Simulation summary

ordered Ba0.25Sr0.75Al2 in P3m1, no. 156 by PBEsol => room-temperature resistivity 33 μΩ-cm
CsRbLu2O4 in P-6m2 by PBEsol (remark: without LO-TO splitting) => highest optical phonon frequency at Γ 482 cm⁻¹
Mg2HgSTe2 in Imm2, no. 44 by mBEEF => formation energy per atom -0.8 eV per atom
Li2ZnGeSe4 in Pc by HSE06 => calculated band-gap energy 2.8 eV; vs measured: band gap 1.86 eV (monoclinic)
YCu2GeAs in I4mm, no. 107 by r2SCAN (remark: without LO-TO splitting) => highest optical phonon frequency at Γ 242 cm⁻¹
CoNi2Ag in R-3m, no. 166 by r2SCAN => magnetic moment per atom 0.8 Bohr magnetons per atom
Mg3BN3 in P4/mmm, no. 123, -1.5% biaxial strain parallel to (001) by r2SCAN0 => volume 10 A^3/atom; vs measured: unstrained Mg3BN3 (P63/mmc): volume 12.46 Å³/atom (diffraction)
delafossite PtCoO2, at a pressure of 10 GPa by HSE06 => density of electronic states g(E) within roughly 0.2 eV on either side of the Fermi level 0.061 states/eV per atom